* tetragonal ZrSiO4 (space group P-421m, no. 113): DFT (PBE) theoretical E_g^dir 2.692 eV
* Y2O3 (space group R-3c): DFT (PBEsol) theoretical E_g^dir 4.500 eV [measured: Y2O3 (Ia-3): band gap = 5.6 eV (approximate)]
* ordered Cd0.5Mg0.5Cl2, 2D sheet: rSCAN theoretical E_g^dir 4.787 eV
* tetragonal SiSe2 (space group I-42d, no. 122), on the lattice of SiS2: GW (G0W0 from PBE) theoretical E_g^dir 2.141 eV
* InSbSe2Te (space group R3m): HSE03 theoretical E_g^dir 1.101 eV
* hexagonal BN (space group P63/mmc, no. 194), +1.2% biaxial strain in the (0001) plane: GW (G0W0 from PBEsol) theoretical E_g^dir 5.141 eV [measured: BN (hexagonal (layered), P63/mmc): smallest direct gap = 6.42 eV (film, 300 K, photocurrent excitation spectroscopy)]
* corundum-type In2S3: TPSS theoretical E_g^dir 1.035 eV [measured: In2S3 (β, I41/amd): smallest direct gap = 2.0 eV (300 K, optical)]
* tetragonal ordered Rb0.5K0.5Cl (space group P4/mmm, no. 123), -1.6% uniaxial strain along [001]: PBE0 theoretical E_g^dir 7.004 eV